DFT results

We ran optB88-vdW on sulvanite-type Cu3Se4Ta (+1.6% uniaxial strain parallel to [111]) and found that its calculated band gap E_g is 1.56 eV. Measurements on unstrained Cu3Se4Ta (P-43m) find a band gap of 2.43 eV (powder, optical absorption). We ran HSEsol on trigonal Ge2Si (space group P-3m1) and found that its calculated band gap E_g is 1.03 eV.